Task: estimate the vdW-DF-C09 result for La6P2Se3S (C2) (remark: doubtful: it includes the strain energy of another functional's geometry).
Answer: ΔEf -2.02 eV/atom

Task: estimate the MS1 result for NaCl-type indium(II) telluride (strained +4.5% in shear between [001] and [110]).
Answer: mean density of states in a window of roughly ±0.2 eV centred on EF 0.457 states/eV per atom, average band velocity magnitude at EF 10.13 10⁵ m/s, strain-induced change in total energy 3.538 meV per atom and τ 0.762 GPa

Task: estimate the PBEsol result for PtAl (Pmma, orthorhombic).
Answer: mean atomic volume 14.3 Å³ per atom

Task: estimate the r²SCAN result for Sc2TiN3 (Immm).
Answer: mean atomic volume 10.6 Å³ per atom

Task: estimate the LAK result for VHfF6 (Fm-3m, cubic) (in the unit cell of HfNbF6).
Answer: maximum atom-resolved spin moment 2.699 μ_B

Task: estimate the PBEsol result for InY3O (Pm-3m, cubic).
Answer: Poisson's ratio (Voigt–Reuss–Hill average) 0.253, aggregate compressional wave velocity VP 5.053 km/s, aggregate shear-wave velocity VS 2.904 km/s and elastic Debye temperature θD 348.0 K

Q: What does r²SCAN give for TlRbI2 (R3m, rhombohedral)?
A: The length of lattice vector a is 4.995 Å, the lattice parameter c is 26.28 Å, the ρ is 4.770 g cm⁻³ and the mean NN distance is 3.582 Å.

Task: estimate the DD-r²SCANH result for beta-indium(II) selenide (uniaxial strain ε = +2% along [1-100]).
Answer: calculated band-gap energy 1.47 eV
Measurements on unstrained InSe (P63/mmc) find a band gap of 1.27 eV (300 K, optical absorption).

Task: estimate the PBEsol result for NaGeSb (P63mc, hexagonal) ((0001)-plane biaxial strain: +2%) (remark: without LO-TO splitting).
Answer: highest optical phonon frequency at Γ 209 cm-1

Task: estimate the BEEF-vdW result for Mg2Ca2Sr2AsP3 (Cm, monoclinic) (strained +1.5% in shear between [001] and [010]).
Answer: strain-induced change in total energy 0.641 meV per atom and τ 0.533 GPa

Q: What does r²SCAN give for CsKIn2Pb2 (P4mm) (+1.12% shear strain between [100] and [001])?
A: The wavenumber of the lowest-lying optical phonon at the Brillouin zone centre (negative if imaginary) is 25.21 cm-1.

Q: What does rVV10 give for HfCl2I2 (P2/c)?
A: The calculated band-gap energy is 2.30 eV.

Q: What does PBEsol give for Zn3CdSeTe3 (Amm2, orthorhombic)?
A: The ΔEf is -0.44 eV/atom.

Task: estimate the PBEsol result for Al3Ir2Mn (P4/mmm, tetragonal).
Answer: wavenumber of the lowest-lying optical phonon at the Brillouin zone centre (negative if imaginary) 98.99 cm-1

Q: What does MACE-MPA-0 (machine-learned potential) give for Zn4Co2Mn (R-3m, rhombohedral)?
A: The shear modulus (VRH average) is 47.33 GPa, the polycrystalline Young's modulus (Hill) is 124.6 GPa, the elastic stiffness coefficient c11 is 230.1 GPa, the elastic stiffness coefficient c12 is 93.18 GPa, the elastic stiffness coefficient c13 is 40.90 GPa and the elastic stiffness coefficient c33 is 216.7 GPa.

Task: estimate the r²SCAN result for GaZnIr (P-62m, hexagonal).
Answer: ρph(300 K) in the ab plane 19.73 μΩ·cm, c-axis resistivity due to electron-phonon scattering at room temperature 42.34 μΩ·cm, electron-phonon coupling constant λ 0.562 and mean free path of electrons at room temperature 5.800 nm